At the r²SCAN level, orthorhombic elemental silicon [Cmcm] (under +1% of biaxial strain in the (11-20) plane) shows a theoretical largest energy gap near the Fermi level of 0.663 eV and a theoretical energy gap between occupied and unoccupied states of 0.663 eV. Experimentally, unstrained Si (diamond cubic, Fd-3m) has a band gap of 1.12 eV (300 K, absorptance spectroscopy with Tauc analysis).
At the GGA-PBE level, the point defect In$_\text{Si}$ (site 2 of 3) in monoclinic Ge$_{11}$Si$_3$ [Cm] (1 in 9) (remark: doubtful) shows a ΔE$_{sub}$ of 0.49 eV.
At the r²SCAN level, the rhombohedral ordered PbSe$_{0.5}$Te$_{0.5}$ (11$\bar{2}$0) surface [R$\bar{3}$m] (9.0 Å film) (remark: doubtful: it includes the strain energy of another functional's geometry) shows a surface energy per unit area of 0.30 J/m^2.
According to GGA-PBE, the point defect Al$_\text{Be}$ (4-fold site) in orthorhombic CaBe$_2$Ge$_2$ [Cmme] (1 in 12) has a ΔE$_{sub}$ of 0.01 eV.
According to GGA-PBEsol, the C40 tantalum disilicide (0001) surface [P6$_4$22] (13.1 Å film) has a near-Fermi-level density of states (DOS, window half-width ≈ 0.2 eV) of 0.638 states/eV per atom.
According to GGA-PBEsol, rhombohedral Pt$_3$Ga [R$\bar{3}$m] has a theoretical band gap E$_g$ of 0.00 eV.
According to GGA-PBEsol, the delta-tungsten mononitride (11$\bar{2}$0) surface (10.0 Å film) (remark: doubtful: it includes the strain energy of another functional's geometry) has a surface energy per unit area of 2.06 J/m^2.
According to GGA-PBEsol, the point defect P$_\text{O}$ (site 2 of 4) in monoclinic Lu$_2$TaNbO$_8$ [P2] (1 in 16) (remark: doubtful: it includes the strain energy of another functional's geometry) has a ΔE$_{sub}$ of 7.82 eV.